Computed values

AgCaAs in P6₃/mmc, uniaxial strain ∥ [11-20]: +1% by DFT (PBEsol) → V/N 21.7 Å^3/atom [experiment: unstrained AgCaAs (P-62m): volume 21.32 Å³/atom (diffraction)]
half-Heusler NiHfSi, +3% biaxial strain in (001), no Poisson relaxation by DFT (r2SCAN) → m_h* (harmonic average over directions) 0.528 mₑ
SnZnTi₂ in Pmmm, pressurized to 3 GPa by DFT (PBEsol) → DOS near E_F (about ±0.2 eV) 0.743 states/eV per atom, mean Fermi velocity ⟨v_F⟩ 3.288 10⁵ m/s
VZrO₄ in Pmc2₁, NM calculation by DFT (PBE) (remark: doubtful: it includes the strain energy of another functional's geometry) → energy difference E − E_FM (reference initialized as FM) 195.4 meV per V atom
α-AlLiO₂, ε_biax = -1% in the (0001) plane by PBE+D3(BJ) → strain energy per atom 2.572 meV/atom, mean biaxial stress (tension positive) -5.193 GPa
SnTiPb₂O₆ in Pmm2 by DFT (LDA) → calculated band gap E_g 2.11 eV
Ge2TeSe in Pmc21, -1.2% uniaxial strain along [100] by vdW-DF-C09 → calculated lowest direct bandgap 0.508 eV
MgSiN₂ in P3m1 by MACE-MPA-0 (machine-learned potential) → bulk elastic modulus 140 GPa [experiment: MgSiN2 (Pna21): bulk modulus 184 GPa (powder)]